compound	symmetry	method	result	expt.
B2 nickel monoaluminide	-	r²SCAN	volume 11.7 Å³/atom	volume = 11.96 Å³/atom (diffraction)
monoclinic SnGe$_2$Si$_2$	Cm	SevenNet-0 (machine-learned potential)	volume 24.3 Å³/atom	-
Sn3ReS8	P-6m2, #187	PBE+D3(BJ)	formation energy -0.27 eV/atom	-
hexagonal VSe (vanadium monoselenide)	P6$_3$/mmc	GGA-PBEsol	density 6.439 g/cm³; mean distance to the nearest neighbour 2.559 Å; lattice constant a 3.660 Å; lattice constant c 5.777 Å; shortest distance from V to another atom 2.559 Å	a = 3.59, c = 5.99 Å (NiAs type (B8))